{"compound": "monoclinic CsKNa10As4", "space_group": "C2/m, No. 12", "method": "GGA-PBEsol", "energy of mixing from CsNa5As2 and KNa5As2 in the Immm structure [meV/atom]": 2.070}
{"compound": "orthorhombic Co2TiO4 (cobalt orthotitanate)", "space_group": "Imma, No. 74", "method": "HSE", "remark": "not the ground state", "computed widest gap near the Fermi level [eV]": 2.371, "computed gap between filled and empty levels [eV]": 2.371, "largest spin moment on one atom [μB]": 2.678, "measured": "Co2TiO4 (alloy, Fd-3m): ordered moment 2.11 μB (for Co, 1.6 K, neutron powder diffraction)"}
{"compound": "rhombohedral NaHgF3", "space_group": "R3c, No. 161", "system": "(11-20)-oriented surface, t_film = 11.7 Å", "method": "MS0", "ionization energy [eV]": 7.22}
{"compound": "CaPdBi", "system": "slab model of the (100) surface, approximately 11 Å thick, indexed in the unit cell of the ordered structure", "method": "HSE12", "work function [eV]": 3.92}
{"compound": "monoclinic Hf6Ta4AlGaC4", "space_group": "Cm, No. 8", "method": "r²SCAN", "formation energy [eV per atom]": -0.59}
{"compound": "tetragonal Li2TlI3", "space_group": "P-4m2, No. 115", "method": "HISS", "computed band gap [eV]": 3.91}
{"compound": "rhombohedral CdGaSbSe", "space_group": "R3m, No. 160", "system": "(11-20)-oriented surface, t_film = 6.5 Å", "method": "HISS+SOC", "remark": "doubtful: it includes the strain energy of another functional's geometry", "surface energy [J/m²]": 0.48}
{"compound": "tetragonal Hg5SeTe4", "space_group": "I-4, No. 82", "system": "(100)-oriented surface, t_film = 5.1 Å", "method": "r²SCAN", "electron affinity [eV]": 3.46}
{"compound": "Cu2Te2O5Cl2", "space_group": "P-4", "system": "S substituting for Cl, 1 in 8", "method": "SevenNet-l3i5 (machine-learned potential)", "remark": "not the ground state", "substitution energy [eV]": 1.75}
{"compound": "tetragonal TaNb2C3", "space_group": "P4/nmm, No. 129", "method": "r²SCAN+SOC", "density of states within about 0.4 eV of the Fermi level [states/eV per atom]": 0.320}
{"compound": "trigonal CsPdO6I", "space_group": "P312, No. 149", "system": "neutral Cs interstitial, supercell size: 27 atoms", "method": "r²SCAN", "computed widest gap near the Fermi level [eV]": 1.776, "computed gap between filled and empty levels [eV]": 0.000}
{"compound": "tetragonal SrCaGe", "space_group": "P4/nmm, No. 129", "system": "Y at the Ca position, 1/8 substitution", "method": "rSCAN", "remark": "doubtful: the moment doesn't fit the electron count, so bands are partly filled on this k-mesh", "net spin moment of the cell [μB]": 0.778, "largest spin moment on one atom [μB]": 0.103}
{"compound": "rhombohedral LaFAt2", "space_group": "R3m, No. 160", "method": "rVV10", "hole mass (harmonic mean over directions) [m_e]": 0.508, "shear modulus (Hill average) [GPa]": 13.48, "Young's modulus (Hill average) [GPa]": 35.05, "elastic constant C11 [GPa]": 71.19, "elastic constant C12 [GPa]": 31.13}
{"compound": "tetragonal Ta5W3", "space_group": "P4/mmm, No. 123", "system": "(110)-oriented surface, t_film = 6.8 Å", "method": "SevenNet-l3i5 (machine-learned potential)", "surface energy [J/m²]": 2.47}
{"compound": "tetragonal Ti2TaSn", "space_group": "P42/mmc, No. 131", "system": "Mn at the Ti position, 1/16 substitution", "method": "r²SCAN+rVV10", "remark": "doubtful: it includes the strain energy of another functional's geometry", "substitution energy [eV]": 0.06}
{"compound": "hexagonal FePt2", "space_group": "P-62m, No. 189", "system": "(10-10)-oriented surface, t_film = 6.4 Å", "method": "HSE", "magnetic moment [μB per atom]": 1.38}